First-principles data

Crystal	Space group	Case	Theory	Result	expt.
3R-WS2	R3m	-	r²SCAN+D3(BJ)	unit cell dimension a 3.169 Å; lattice parameter c 18.58 Å; crystal density 7.641 g/cm3; mean nearest-neighbour (NN) spacing 2.404 Å; average interlayer spacing 6.195 Å	a = 3.162, c = 18.5 Å (3R), density 7.73 g/cm³ (3R)
hafnium(III) nitride	I4/mmm	-	DFT-PBE	unit cell dimension a 3.207 Å; lattice parameter c 4.532 Å; crystal density 13.72 g/cm3; mean nearest-neighbour (NN) spacing 2.266 Å; mean bond length at the Hf site for 6-fold coordination 2.267 Å	HfN (Fm-3m): density 14 g/cm³ (theoretical density)
Si4Ge3Sn	R3m	Ga substituting for Sn, 1 in 4	DFT-PBE	unit cell dimension a 4.019 Å; lattice parameter c 39.67 Å; mean distance between the dopant and its 4 nearest neighbours 2.443 Å; lattice volume change on a per-atom basis -1.507 %	-
6R-CaSi2	R-3m	As substituting for Si (site 2 of 2), 1 in 16	DFT-r2SCAN	unit cell dimension a 3.876 Å; lattice parameter c 30.23 Å; mean distance between the dopant and its 3 nearest neighbours 2.516 Å; lattice volume change on a per-atom basis -0.020 %	-
LuIn3	Pm-3m	-	DFT-PBEsol	unit cell dimension a 4.520 Å	a = 4.553 Å (diffraction)
LaCd	-	(110) film, about 11 Å thick	DFT-PBEsol	unit cell dimension a 3.863 Å; b lattice parameter 5.463 Å; mean nearest-neighbour (NN) spacing 3.269 Å; vertical distance between the top and bottom atoms 8.381 Å	-
DyPtBi	F-43m	-	DFT-PBEsol	unit cell dimension a 6.664 Å; crystal density 12.71 g/cm3; mean nearest-neighbour (NN) spacing 2.886 Å; shortest interatomic contact 2.886 Å	a = 6.644 Å (single crystal)
Hg1 K1 Sb1	P6̄m2	-	DFT-PBE	unit cell dimension a 4.879 Å; lattice parameter c 5.397 Å	-
C1 Ge3 Si6 Sn2	P1	Sb_Ge defect (next to 1 Ge, 1 Si and 2 Sn), 1 of 12 replaced	DFT-PBEsol	unit cell dimension a 6.700 Å; b lattice parameter 6.705 Å; lattice parameter c 6.740 Å; mean distance between the dopant and its 4 nearest neighbours 2.643 Å; lattice volume change on a per-atom basis 0.967 %	-
ordered Ba₀.₅Sr₀.₅TiO₃	P4/mmm	-	DFT-PBEsol	unit cell dimension a 5.576 Å; lattice parameter c 3.937 Å; crystal density 5.653 g/cm3; mean nearest-neighbour (NN) spacing 2.131 Å; mean bond length at the Ti site for 6-fold coordination 1.971 Å	-
rubidium chloride	Cmmm	Ba_Rb defect, 6.25% Ba doping, -1.2% biaxial strain in the (110) plane	DFT-PBEsol	unit cell dimension a 5.432 Å; b lattice parameter 5.583 Å; lattice parameter c 3.841 Å; mean distance between the dopant and its 8 nearest neighbours 3.246 Å; lattice volume change on a per-atom basis 1.051 %	-
CSi3O8	P-4	-	DFT-PBEsol	unit cell dimension a 4.571 Å; lattice parameter c 7.012 Å; crystal density 2.541 g/cm3; mean nearest-neighbour (NN) spacing 1.525 Å; mean bond length at the C site for 4-fold coordination 1.396 Å	-